| Compound | Symmetry | System | Theory | Remark | Result | experiment |
|---|---|---|---|---|---|---|
| Hf₃ZrO₈ | #121 | - | DFT-PBE | - | calculated largest energy gap near the Fermi level 4.477 eV; calculated gap between the highest occupied and lowest unoccupied levels 4.477 eV | - |
| Sn₂SiGeO₈ | #71 | neutral O-site vacancy (VO) (next to 1 Si and 2 Sn), 24-atom supercell | revTPSS | - | calculated largest energy gap near the Fermi level 1.183 eV; calculated gap between the highest occupied and lowest unoccupied levels 1.183 eV | - |
| molybdenite (MoS₂) | #194 | - | DFT-HSE06 | - | calculated largest energy gap near the Fermi level 1.413 eV; calculated gap between the highest occupied and lowest unoccupied levels 1.413 eV | - |
| W3S4Se2 | Cm | neutral W vacancy (next to 5 S and 1 Se), 27-atom cell | r2SCAN0 | - | calculated largest energy gap near the Fermi level 0.671 eV; calculated gap between the highest occupied and lowest unoccupied levels 0.000 eV | - |
| rhombohedral Al₄C₃ | - | neutral Al self-interstitial (Alᵢ), +1.5% biaxial strain in the (0001) plane, 49-atom supercell | DFT (LDA) | - | calculated largest energy gap near the Fermi level 1.096 eV; calculated gap between the highest occupied and lowest unoccupied levels 0.000 eV | undoped Al4C3 (R-3m): band gap = 2.3 eV (single crystal, optical absorption) |
| CeOS | #156 | neutral O-site vacancy (VO) (site 2 of 3), 36-atom supercell | PBE0 | doubtful | calculated largest energy gap near the Fermi level 0.844 eV | - |
| Pb₂Sn₂S₃Se | #1 | - | DFT-HSE06 | - | calculated largest energy gap near the Fermi level 0.250 eV; calculated gap between the highest occupied and lowest unoccupied levels 0.250 eV | - |
| In₃Ga₂P₅ | #8 | Pb dopant on an In site (PbIn) (site 2 of 3), substituted fraction x = 1/9 | DFT-PBEsol | - | calculated largest energy gap near the Fermi level 0.213 eV; calculated gap between the highest occupied and lowest unoccupied levels 0.000 eV | - |
| Mn₂SiS₄ olivine | - | - | LAK | not the ground state | calculated largest energy gap near the Fermi level 1.638 eV; calculated gap between the highest occupied and lowest unoccupied levels 1.638 eV | - |
| β-CaSiO₃ | #2 | neutral O-site vacancy (VO) (site 4 of 9), 30-atom supercell | HSE06@PBE | - | calculated largest energy gap near the Fermi level 4.373 eV; calculated gap between the highest occupied and lowest unoccupied levels 4.373 eV | - |
| W₂SSe₃ | #156 | - | HSE06@PBE | - | calculated largest energy gap near the Fermi level 1.381 eV; calculated gap between the highest occupied and lowest unoccupied levels 1.381 eV | - |
| GaAl₂P₃ | #8 | Zn dopant on a Ga site (ZnGa) (site 2 of 2), x_Zn = 12.5% | DFT-PBE | - | calculated largest energy gap near the Fermi level 1.609 eV; calculated gap between the highest occupied and lowest unoccupied levels 0.000 eV | - |
| cubic ZnTe | - | Cl dopant on a Te site (ClTe), substituted fraction x = 1/16 | DFT-PBEsol | - | calculated largest energy gap near the Fermi level 0.881 eV; calculated gap between the highest occupied and lowest unoccupied levels 0.000 eV | undoped ZnTe (zincblende, F-43m): band gap = 2.3 eV |
| Hf₂ZrTiO₈ | #21 | N dopant on an O site (NO) (next to 1 Hf, 1 Ti and 1 Zr), substituted fraction x = 1/32 | DFT-HSE06 | doubtful | calculated largest energy gap near the Fermi level 2.375 eV | - |
| wurtzite GaN | P63mc | neutral N-on-Ga antisite, 36-atom cell | PBE+D3(BJ) | - | calculated largest energy gap near the Fermi level 1.000 eV; calculated gap between the highest occupied and lowest unoccupied levels 1.000 eV | undoped GaN (P63mc): band gap = 3.45 eV (298 K, direct) |
| alpha-cristobalite GeO2 | P41212 | - | PBE0@PBE | - | calculated largest energy gap near the Fermi level 5.684 eV; calculated gap between the highest occupied and lowest unoccupied levels 5.684 eV | GeO2 (rutile, P42/mnm): band gap = 4.68 eV |
| Ba2YInTe5 | P21 | - | HSE06@PBE | - | calculated largest energy gap near the Fermi level 1.394 eV; calculated gap between the highest occupied and lowest unoccupied levels 1.394 eV | Ba2YInTe5 (Cmc21): band gap = 1.36 eV (powder, diffuse reflectance) |
| TlInS₂-II | - | - | rev-vdW-DF2 | - | calculated largest energy gap near the Fermi level 0.439 eV; calculated gap between the highest occupied and lowest unoccupied levels 0.439 eV | TlInS2 (monoclinic layered, C2/c): band gap = 2.23 eV (300 K, optical measurements) |
| InAlPSb | #25 | - | DFT-PBEsol | - | calculated largest energy gap near the Fermi level 0.262 eV; calculated gap between the highest occupied and lowest unoccupied levels 0.262 eV | - |
| WMoSe₄ | #51 | neutral Mo antisite on the Se site (MoSe) (next to 2 Mo and 1 W), 24-atom supercell | HSEsol | - | calculated largest energy gap near the Fermi level 0.895 eV; calculated gap between the highest occupied and lowest unoccupied levels 0.895 eV; M_tot per cell 2 μB; maximum local spin moment 2.104 μB | Mo0.5W0.5Se2 (monolayer, P63/mmc): optical gap = 1.57 eV (monolayer, 300 K, photoluminescence) |
| Si₅GeN₈ | #9 | Ce dopant on a Si site (CeSi) (site 2 of 5), substituted fraction x = 1/10 | revTPSS | - | calculated largest energy gap near the Fermi level 1.646 eV; calculated gap between the highest occupied and lowest unoccupied levels 1.646 eV | - |
| SnGe₂SiO₈ | #3 | neutral Ge-site vacancy (VGe) (site 2 of 2), 24-atom supercell | mBJ | doubtful | calculated largest energy gap near the Fermi level 0.945 eV | - |
| LuScSi2O7 | C2 | neutral O vacancy (site 1 of 4), 33-atom cell | DFT-HSE06 | - | calculated largest energy gap near the Fermi level 4.319 eV; calculated gap between the highest occupied and lowest unoccupied levels 4.319 eV | - |
| Sb₂STe₂ | #160 | As dopant on a Te site (AsTe) (3-fold site), x_As = 7.14% | PBE+D3(BJ) | - | calculated largest energy gap near the Fermi level 0.307 eV; calculated gap between the highest occupied and lowest unoccupied levels 0.000 eV | - |